## tetragonal Cl3HRb4 (P4/mmm, No. 123), (110)-oriented surface, thickness t = 12.9 Å
PBE results
calculated E_g^dir: 3.253 eV

## monoclinic Ge2N4Si (P2_1/m, No. 11), (010)-oriented surface, thickness t = 7.6 Å
PBE+D3 results
calculated E_g^dir: 0.973 eV

## trigonal As3Ga5InP3 (P31m, No. 157)
HSE06@PBE results
calculated E_g^dir: 1.080 eV

## trigonal magnesium tin nitride MgSnN2 (P3m1, No. 156)
HSE03 results
calculated E_g^dir: 0.431 eV
expt.: MgSnN2 (alloy, Fm-3m): band gap 2.3 eV

## MgZnSe2 (P63mc), (10-10) surface, 7.2 Å film
HSE06@PBE results
calculated E_g^dir: 2.795 eV

## wurtzite CGe, (10-10)-oriented surface, 14.0 Å slab, dangling bonds saturated with H
PBE+D3(BJ) results
calculated E_g^dir: 2.524 eV

## HfSSe (P3m1), sheet, 3 layers
optB88-vdW results
calculated E_g^dir: 1.540 eV

## monoclinic ordered In0.5Ga0.5Se0.5Te0.5 (C2, No. 5), (100)-oriented surface, thickness t = 8.4 Å
HSE06@PBE results
calculated E_g^dir: 1.608 eV

## Ge2Si (P3m1), (11-20) surface, 4.0 Å film, hydrogen-capped
HSE06@PBE results
calculated E_g^dir: 2.805 eV

## tetragonal beryllium zinc oxide BeZnO2 (I-42d, No. 122)
LDA results
calculated E_g^dir: 2.731 eV

## monoclinic ordered In0.5Ga0.5Se (Cm, No. 8), 2D slab, 1-layer slab
LDA results
calculated E_g^dir: 1.666 eV

## cubic intermetallic TiCoBi (F-43m, No. 216)
HSEsol results
calculated E_g^dir: 2.162 eV

## GaAl2As3 (Imm2), (010) surface, 12.1 Å film
r2SCAN results
calculated E_g^dir: 1.965 eV

## monoclinic ordered Hf0.5Ti0.5O2 (C2/m, No. 12), (001)-oriented surface, thickness t = 6.5 Å
r2SCAN results
calculated E_g^dir: 3.874 eV

## monoclinic ordered MgI1.25Br0.75 (Cm, No. 8), 2D slab, 1-layer slab
HSE06@PBE results
calculated E_g^dir: 4.716 eV

## wurtzite CdSe (P63mc), (10-10) surface, 11.2 Å film
PBE results
calculated E_g^dir: 1.206 eV
expt.: bulk CdSe (hexagonal, P63mc): band gap 1.7 eV

## tetragonal tin fluoride SnF4 (I4/mmm, No. 139)
HSE06@PBE results
calculated E_g^dir: 5.688 eV

## tetragonal Cl2ILi3 (I4/mmm, No. 139), (110)-oriented surface, thickness t = 5.5 Å
PBEsol results
calculated E_g^dir: 5.177 eV

## SnSeS, (110) film, about 8 Å thick ({100} on the underlying cubic axes), with O for the outermost S
PBE results
calculated E_g^dir: 0.654 eV

## CdSnS2 (R3m), sheet, 1 layer
rev-vdW-DF2 results
calculated E_g^dir: 0.883 eV

## rock-salt HRb (Fm-3m, No. 225), (110)-oriented surface, thickness t = 6.3 Å
PBE+D3(BJ) results
calculated E_g^dir: 2.169 eV
expt.: bulk HRb (Fm-3m): optical gap 4.91 eV (at an unstated temperature, by optical transmission)

## trigonal ordered In0.5Al0.5P0.5As0.5 (P3m1, No. 156), (11-20)-oriented surface, thickness t = 8.1 Å
HSE06@PBE results
calculated E_g^dir: 2.310 eV

## rhombohedral lead mercury sulfide PbHgS2 (R3m, No. 160), (11-20)-oriented surface, thickness t = 4.1 Å
HSE06@PBE results
calculated E_g^dir: 2.927 eV

## TeO2 (P43212), (001) surface, 7.4 Å film
GLLB-SC results
calculated E_g^dir: 5.336 eV
expt.: bulk TeO2 (alpha-TeO2 (paratellurite), P41212): smallest direct gap 3.79 eV (powder, diffuse reflectance spectroscopy)